DFT results

Formula	Symmetry	Functional	Volume per atom [A^3/atom]	experiment
Pt5B2	#15	r²SCAN	13.0	-
Sr2La2MgRu3O12	P21/c	r²SCAN	12.2	-
LaY2Co2	#15	r²SCAN	23.8	-
PtTe2I	C2/m	r2SCAN+rVV10	27.8	-
Ag3Zn4	#71	r²SCAN	15.3	-
Sc3VO	#123	r²SCAN	17.6	-
Ta3Cr8Ga	#156	r²SCAN	13.4	-
AcScTeO6	#149	r²SCAN	14.8	-
Rb2UTe3	#12	r2SCAN+rVV10	40.3	-
SrY3Se4	#65	r2SCAN+rVV10	24.9	-
AgPdF4	C2/c	r²SCAN	14.2	-
La2CuZn3Al4	P-4m2	r²SCAN	19.6	-
LaZnGe2	P21/m	r²SCAN	21.5	-
Ti2Ni2CuAl5	P4/mbm	r²SCAN	14.2	-
VO2F	#1	r²SCAN	12.2	-
Zr4TaFe5	#123	r²SCAN	15.7	-
Ni7B3	#186	r²SCAN	8.9	-
NaRaTiNbO6	#216	r²SCAN	12.8	-
La8FeNi2	#12	r²SCAN	31.8	-
NaSn5Br12	#12	r2SCAN+rVV10	32.7	-
CsNa2PS4	I-42m	r2SCAN+rVV10	26.7	-
ZrTiAl	#63	r²SCAN	18.7	-
Rb3SnSb3	#8	r2SCAN+rVV10	40.4	-
Rb2SrNiF6	#225	r2SCAN+U	16.7	-
Cu3Zn3Te2O12	#199	r2SCAN+U	11.0	-
FeCo3Ga2	#164	r²SCAN	11.6	-
DyCoSn	#62	r²SCAN	20.9	volume 20.26 Å³/atom (diffraction)
Ce3Ru2In3	C2/m	r²SCAN	24.6	-
Tl3BiF6	#12	r²SCAN	21.3	-
K2ScUS4	#10	r²SCAN	25.1	-
Ag3Cr(PO4)2	C2/m	r2SCAN+U	11.9	-
Ca2Pt3Sn	#166	r²SCAN	19.9	-